First-principles data

- TaWMoP3 [P3m1]: DFT-r2SCAN elastic constant C33 486.0 GPa, elastic constant C44 190.9 GPa, Drude plasma energy (mean over directions) 4.523 eV, Drude plasma energy (in the basal plane) 4.113 eV, Drude plasma energy (along c) 5.249 eV, resistivity times mean free path, ρλ (mean over directions) 12.95 10⁻¹⁶ Ω m²
- HfVMoC2 [R3m]: DFT-r2SCAN elastic constant C33 461.6 GPa, elastic constant C44 120.7 GPa, Drude plasma energy (mean over directions) 3.910 eV, Drude plasma energy (in the basal plane) 3.963 eV, Drude plasma energy (along c) 3.801 eV, resistivity times mean free path, ρλ (mean over directions) 17.15 10⁻¹⁶ Ω m²
- B4C3 [R-3m]: DFT-PBEsol elastic constant C33 660.5 GPa, elastic constant C44 68.27 GPa, Poisson's ratio (Hill average) 0.251
- Ti3VCN3 [P4mm]: DFT-PBEsol elastic constant C33 637.5 GPa, elastic constant C44 175.1 GPa, Poisson's ratio (Hill average) 0.228, longitudinal speed of sound in a polycrystal 10.04 km/s, transverse speed of sound in a polycrystal 5.960 km/s, elastic Debye temperature 937.3 K
- Ga2AlN3 [I-4m2], -1% biaxial strain in the (001) plane: DFT-PBEsol elastic constant C33 293.9 GPa, elastic constant C44 158.4 GPa, energy relative to the unstrained cell 2.116 meV/atom, mean in-plane stress, positive in tension -2.741 GPa, Poisson's ratio (Hill average) 0.270, longitudinal speed of sound in a polycrystal 8.126 km/s
- SrNi2Ge2 [I4/mmm]: DFT-PBEsol elastic constant C33 104.1 GPa, elastic constant C44 42.33 GPa, Poisson's ratio (Hill average) 0.284, longitudinal speed of sound in a polycrystal 4.483 km/s, transverse speed of sound in a polycrystal 2.461 km/s, elastic Debye temperature 315.5 K [expt.: Debye temperature 287 K (ThCr2Si2-type body-centered tetragonal, ceramic, calorimetric, thermal relaxation calorimetry)]
- wakefieldite (YVO4): DFT-PBEsol elastic constant C33 316.1 GPa, elastic constant C44 45.87 GPa, Poisson's ratio (Hill average) 0.337, longitudinal speed of sound in a polycrystal 6.926 km/s, transverse speed of sound in a polycrystal 3.438 km/s, elastic Debye temperature 486.6 K [expt.: C33 313.7 GPa (zircon, 300 K, ultrasonic), C44 48.2 GPa (zircon, 300 K, ultrasonic); YVO4 (I41/amd): Poisson's ratio 0.33 (single crystal, Nd-doped)]
- MgZn2O3 [P3m1], +0.5% uniaxial strain along [0001]: DFT-PBEsol elastic constant C33 227.4 GPa, elastic constant C44 34.61 GPa, energy relative to the unstrained cell 0.081 meV/atom, uniaxial stress, positive in tension 0.892 GPa, Poisson's ratio (Hill average) 0.363, longitudinal speed of sound in a polycrystal 6.343 km/s